Within HSE06@PBE, HfSnS3O (No. 8) (+3.6% uniaxial deformation along [010]) is found to have a calculated direct gap Eg,dir of 1.500 eV.
Within DFT-PBE, ordered SnS1.5Se0.5 (No. 46) is found to have a calculated direct gap Eg,dir of 0.842 eV.
NaHTeO4 (No. 14) (constrained to the NaHSeO4 lattice) was studied in DFT-PBE, where its calculated direct gap Eg,dir equals 2.346 eV.
barium monoferrite (BaFe2S4) (-1% uniaxial deformation along [100]) was studied in DFT-PBE, where its calculated direct gap Eg,dir equals 0.764 eV.
Within non-SCC DFTB (tight binding), w-BN (P63mc) (+1% uniaxial strain along [0001]) is found to have a calculated direct gap Eg,dir of 8.433 eV. In experiments on BN (hexagonal layered, P63/mmc), the smallest direct gap is 6.36 eV (film, 300 K, photocurrent excitation spectroscopy).
Within DFT-PBEsol, lead sesquioxide (No. 14) is found to have a calculated direct gap Eg,dir of 1.212 eV.
Within DFT (LDA), Sr2HfPbO6 (P4/mmm) is found to have a calculated direct gap Eg,dir of 1.287 eV.
InSc2N3 (P-3m1) (on the lattice of YSc2N3) was studied in mBJ, where its calculated direct gap Eg,dir equals 2.873 eV.
Within DFT (LDA), ordered W0.25Mo0.75Te2 (No. 44) (-0.75% uniaxial deformation along [001]) is found to have a calculated direct gap Eg,dir of 0.896 eV.
tetragonal BTO (No. 99) (-0.8% uniaxial deformation along [001]) was studied in DFT-HSE06, where its calculated direct gap Eg,dir equals 3.765 eV. In the lab, unstrained BaTiO3 (tetragonal, P4mm) shows a smallest direct gap of 3.13 eV (single crystal, 298 K, from k^2 extrapolation, optical absorption edge).
Within DFT-HSE06, niobium pentachloride (No. 87) is found to have a calculated direct gap Eg,dir of 2.793 eV. As measured, NbCl5 (C2/m) has a band gap of 2.7 eV.
Within HSE06@PBE, dolomite-type Mg0.5Cd0.5CO3 (+3.6% [1-100]/[0001] shear strain) is found to have a calculated direct gap Eg,dir of 6.059 eV.
An ultrathin sheet of ordered Hf0.5Ti0.5S3 was studied in DFT-PBEsol, where its calculated direct gap Eg,dir equals 0.513 eV.
Mg5ZnO6 (Cm) was studied in DFT (LDA), where its calculated direct gap Eg,dir equals 2.972 eV.
ordered K0.5Li0.5TaO3 (No. 38) was studied in DFT-PBEsol, where its calculated direct gap Eg,dir equals 2.778 eV.
YLuTa2O8 (No. 5) (+2% uniaxial deformation along [010]) was studied in PBE0@PBE, where its calculated direct gap Eg,dir equals 6.906 eV.
Sc2InAlN4 (Cmmm) was studied in HSEsol, where its calculated direct gap Eg,dir equals 2.010 eV.
Within DFT-r2SCAN, GaB5As6 (No. 25) is found to have a calculated direct gap Eg,dir of 0.701 eV.
Ge2Y2Te5 (No. 164) (-0.5% uniaxial deformation along [1-100]) was studied in DFT (LDA), where its calculated direct gap Eg,dir equals 0.898 eV.
A sheet of HfSn3S7Se (on the lattice of TiSn3S7Se) was studied in HSE03, where its calculated direct gap Eg,dir equals 1.245 eV.
Within HSE06@PBE, ordered In0.75Ga0.25Se0.5S0.5 (No. 156) (biaxially strained by -3% in the (0001) plane) is found to have a calculated direct gap Eg,dir of 1.833 eV.
hexagonal gallium(III) phosphide (+0.5% uniaxial deformation along [1-100]) was studied in GW (G0W0 from PBE), where its calculated direct gap Eg,dir equals 2.104 eV. In experiments on GaP (P63mc), the band gap is 2.19 eV (nanostructure, film, 10 K, photoluminescence excitation).
Within rSCAN, beta-silicon nitride (initially P63/m) is found to have a calculated direct gap Eg,dir of 5.194 eV. Experiment gives Si3N4 (c (cubic), Fd-3m) a band gap of 4.8 eV.
Within GLLB-SC, ordered CdSe0.5Te0.5 (No. 115) is found to have a calculated direct gap Eg,dir of 1.051 eV.
ordered W0.5Mo0.5Se2 (No. 187) (biaxially strained by -0.8% in the (0001) plane) was studied in GW (G0W0 from LDA), where its calculated direct gap Eg,dir equals 1.768 eV. In experiments on unstrained W0.5Mo0.5Se2 (alloy, P63/mmc), the smallest direct gap is 1.6 eV (80 K, reflectance).
Within HSE06@PBE, ordered Si0.875Ge0.125 (No. 215) (biaxially strained by +2.4% in the (001) plane) is found to have a calculated direct gap Eg,dir of 0.746 eV.
Within DFT (LDA), CdZn2Te3 (I-4m2) is found to have a calculated direct gap Eg,dir of 0.800 eV.
Within GW (G0W0 from PBE), Mg2ZnO3 (No. 164) (+1% uniaxial deformation along [0001]) is found to have a calculated direct gap Eg,dir of 4.859 eV.
BaCd2CSe (P3m1) (+2% biaxial strain in the (0001) plane) was studied in PBE0, where its calculated direct gap Eg,dir equals 1.169 eV.
ordered Ge0.5Sn0.5O2 (No. 65) was studied in GW (G0W0 from LDA), where its calculated direct gap Eg,dir equals 2.851 eV.
ordered GaP0.25As0.75 (No. 156) (at a pressure of 6 GPa) was studied in GW (G0W0 from PBE), where its calculated direct gap Eg,dir equals 1.446 eV. As measured, GaP0.25As0.75 (alloy, F-43m) has a band gap of 1.72 eV (film, photoluminescence).
GaBO2S (Ima2) (+3.6% shear strain between [010] and [001]) was studied in GW (G0W0 from PBEsol), where its calculated direct gap Eg,dir equals 3.859 eV.